Calculated properties

| formula | space group | case | functional | remark | result | experiment |
|---|---|---|---|---|---|---|
| ordered Hg0.25Zn0.75S0.75Te0.25 | R3m | (0001) plane strained biaxially by -1.6% | N12 | - | strain energy 4.487 meV atom⁻¹; mean biaxial stress (tension positive) -1.804 GPa | - |
| Al4Zr2C5 | R-3m | +0.5% axial strain in the [1-100] direction | SevenNet-0 (machine-learned potential) | - | strain energy 0.255 meV atom⁻¹; uniaxial stress (+ tensile, − compressive) 1.337 GPa | - |
| Ba3Fe3Si2TaO14 | P321 | spins up-up-down | PBEsol | - | magnetic moment 0.22 μ_B/atom | - |
| NaTaF6 | P42/mcm | - | r²SCAN | - | atomic volume 13.7 Å³ per atom | - |
| PdPt3Ge8 | Pm-3m | - | SevenNet-l3i5 (machine-learned potential) | - | minimum optical phonon frequency ω_min at the Γ point (imaginary modes negative) 57.99 cm^-1 | - |
| orthorhombic perovskite CaVO3 | - | - | r2SCAN+rVV10 | - | atomic volume 10.5 Å³ per atom | - |
| CuSO4 | I-4 | lattice parameters set to AgSO4 values | HSE06 | doubtful: the cells may be in different spin or electronic states, so their differences needn't come from the stated change | calculated energy gap 3.67 eV | - |
| PdNi3Si2 | P-6m2 | - | PBEsol | - | atomic volume 11.6 Å³ per atom | - |
| CaFeOS | Cmc2_1 | lattice parameters set to CaCoOS values | r²SCAN | - | calculated energy gap 0.58 eV | unstrained CaFeOS (polar hexagonal layered, CaZnOS type, P63mc): band gap 1.43 eV (powder, diffuse reflectance UV-visible spectroscopy) |
| LaScO2Se | Cmcm | +2.4% axial strain in the [100] direction | r²SCAN | - | atomic volume 18.3 Å³ per atom | - |
| NbMoIr6 | P-6m2 | - | revTPSS | doubtful: the average over energy may be far from the value at the Fermi level itself, and can even change the other way | DOS within ~0.2 eV of EF 0.488 states/eV per atom | - |
| UHg2 | P6/mmm | - | BEEF-vdW | - | magnetic moment 1.18 μ_B/atom | - |
| Gd3Fe3AlGa2 | Amm2 | - | PET-OMat-S (machine-learned potential) | - | minimum optical phonon frequency ω_min at the Γ point (imaginary modes negative) 78.80 cm^-1 | - |
| V4GaGeC2 | P-6m2 | - | MACE-MPA-0 (machine-learned potential) | - | atomic volume 11.9 Å³ per atom | - |
| In2Si2O7 | C2/m | P = 3 GPa | PBEsol | doubtful | hole effective mass (harmonic mean over directions) 1.977 m_0 | - |
| In5GaAlN7 | R3m | -0.5% axial strain in the [0001] direction | PBEsol | - | electron band mass 0.11 m_0 | - |
| FePdSe4 | P2_1/c | - | HSE06 | doubtful | calculated energy gap 0.33 eV | - |
| Sr3NiN2O | P4/mmm | (001) plane strained biaxially by +1.5% | M06-SX | - | calculated energy gap 2.75 eV | - |
| Pb3Sc2Cr2As2O5 | I4/mmm | - | HSE06 | - | calculated energy gap 0.00 eV | - |
| Al6NAs5 | R3 | - | r²SCAN | - | electron band mass 0.16 m_0 | - |
| Co3CuAl3 | R3m | +3% axial strain in the [0001] direction | PBEsol | doubtful | atomic volume 12.5 Å³ per atom | - |
| ordered In0.8Ga0.2As | I-4 | - | r²SCAN | - | lattice parameter a 9.513 Å; lattice constant c 6.022 Å; calculated density 5.506 g/cc; average nearest-neighbor distance 2.552 Å | - |
| WMo2Ni2 | I4mm | -2.4% uniaxial strain along [001], other dimensions held | PBEsol | - | DOS within ~0.2 eV of EF 0.343 states/eV per atom; strain energy 13.15 meV atom⁻¹; uniaxial stress (+ tensile, − compressive) -13.16 GPa | - |
| Li7VO6 | R3 | - | mBJ | doubtful | electron band mass 3.99 m_0 | - |